Simulation summary

With PBEsol, we obtain for Ba4Ta2O9 in P6_3/m (-1.2% uniaxial strain along [1-100]) a static dielectric constant ε0 of 18. Calculations on dibarium trisilicate in P2_1 (-0.75% biaxial strain in the (001) plane) with r2SCAN yield a static dielectric constant ε0 of 8. Experiment gives unstrained Ba2Si3O8 (P21/c) a static permittivity of 8.2 (polycrystal, 98.6% dense, Hakki-Coleman resonator). With PBEsol, we obtain for hexalithium uranate in R-3m (+3% uniaxial strain along [1-100]) a static dielectric constant ε0 of 7. With PBEsol, we obtain for Zr5SnN8 in F-43m (remark: doubtful) a static dielectric constant ε0 of 75. Calculations on gallium phosphide in R-3m (+4.5% shear strain between [11-20] and [1-100]) with PBEsol (remark: doubtful) yield a static dielectric constant ε0 of 14. As measured, unstrained GaP (cubic, F-43m) has a static permittivity of 11.1. With PBEsol, we obtain for Rb2SiSb2 in Ibam (remark: doubtful) a static dielectric constant ε0 of 12. With PBEsol, we obtain for CaGa2Se2Te2 in Cccm (remark: doubtful) a static dielectric constant ε0 of 16. With PBEsol, we obtain for AlPb2NbO6 in Amm2 a static dielectric constant ε0 of 179. With PBEsol, we obtain for rutile hafnium oxide in P4_2/mnm (remark: doubtful) a static dielectric constant ε0 of 26. As measured, HfO2 (phase not stated) has a static permittivity of 25 (gate dielectric). Calculations on InBN2 in P3m1 with PBEsol (remark: doubtful) yield a static dielectric constant ε0 of 24. With PBEsol, we obtain for Ba2BiCl in R-3m (remark: doubtful) a static dielectric constant ε0 of 21. Calculations on eta-uranium trioxide (+3.6% shear strain between [100] and [010]) with r2SCAN yield a static dielectric constant ε0 of 24.